Simulation summary

formula, symmetry, system, functional, remark, calculated E_gap [eV], measured
triclinic C₂₂H₁₅I₂O₆P, P1, -, HSE06+D3(BJ), -, 3.7, -
C-type lutetium pyrosilicate, -, +2.25% shear strain between [001] and [010], HSE06, -, 6.5, "unstrained Lu2Si2O7 (C2/m): optical gap 7.15 eV (10 K, exciton peak in synchrotron VUV luminescence excitation)"
orthorhombic Ca₂In, Cmc2₁, -, HSE06, -, 0.0, -
tetragonal SrMnZnSb, P4/nmm, -, PBEsol, not the ground state, 0.0, -